DFT results

compound  symmetry  system  lab value  functional  remark  result
Zr₃CN₂  Cm  -  -  PET-OMAD-S (machine-learned potential)  without LO-TO splitting  highest zone-center phonon 562 cm⁻¹
PbSiGe2  C2/m  +3% uniaxial strain along [010]  -  HSEsol  -  density of states within about 0.2 eV of the Fermi level 0.022 states/eV per atom
ZrAuZn₂  P4/mmm  -  -  r2SCAN  -  density of states within about 0.2 eV of the Fermi level 0.733 states/eV per atom; mean Fermi velocity 4.840 10⁵ m/s; Drude plasma energy (mean over directions) 5.856 eV; Drude plasma energy (in the basal plane) 6.483 eV; Drude plasma energy (along c) 4.337 eV; resistivity times mean free path, ρλ (mean over directions) 8.705 10⁻¹⁶ Ω m²
La₂Co₂Al  Immm  -  -  r2SCAN  -  density 6.813 g/cm³; mean distance to the nearest neighbour 2.644 Å; lattice constant a 4.218 Å; lattice constant b 5.779 Å; lattice constant c 8.452 Å; mean distance from the Co site to its 10 nearest neighbours 2.896 Å
AuSn  I4/mmm  -  AuSn (P63/mmc): formation enthalpy -0.158 eV per atom (at 273 K, by metal solution calorimetry)  optB88-vdW  -  formation energy -0.2 eV per atom
Sn5Ge4Si  Imm2  at 6 GPa  -  GFN1-xTB (tight binding)  -  volume 26 Å³ per atom
WCuNi2  I-4m2  -  -  MACE-MPA-0 (machine-learned potential)  -  lowest optical phonon at the zone centre (negative if imaginary) 135.6 cm⁻¹
ordered Cs₀.₅Rb₀.₅Br₂  C2/m  -  -  PBEsol  -  volume 42 Å³ per atom
Ba2WO4  I4/mmm  -  -  HSE06  -  density of states within about 0.2 eV of the Fermi level 0.228 states/eV per atom; shear modulus (Hill average) 65.91 GPa; Young's modulus (Hill average) 170.7 GPa; elastic constant C11 316.7 GPa; elastic constant C12 95.69 GPa; elastic constant C13 69.07 GPa
KAuBr₂  P6₃/mmc  on the lattice of KAuCl2  -  HSE06  -  theoretical smallest direct gap 4.544 eV
NdGeBi  Cmcm  -  -  HSE06  -  volume 27 Å³ per atom
Sc₄Sb₃S  Cmmm  -  -  HSE06  without LO-TO splitting  highest zone-center phonon 269 cm⁻¹
Nb₂TiAu₂  I4/mmm  on the lattice of Nb2VAu2  -  r2SCAN  -  mean distance to the nearest neighbour 2.788 Å; mean distance from the Ti site to its 14 nearest neighbours 2.971 Å
BeAgAuGeS4  I-4  -  -  PBEsol  -  lowest optical phonon at the zone centre (negative if imaginary) -32.34 cm⁻¹
carbon dioxide (CO₂)  R3̄c  -  CO2 (solid, Pa-3): density 1530 kg/m³, or 1.53 g/cm³ (194 K)  r²SCAN+D3(BJ)  -  density 1.750 g/cm³; mean distance to the nearest neighbour 1.160 Å; shortest distance from O to its first shell of neighbours 1.160 Å; longest distance from O to its first shell of neighbours 1.160 Å
Mg₃Te₂S  Cc  +1.5% biaxial strain in the (001) plane  -  r2SCAN  -  energy relative to the unstrained cell 3.321 meV/atom; mean in-plane stress, positive in tension 1.183 GPa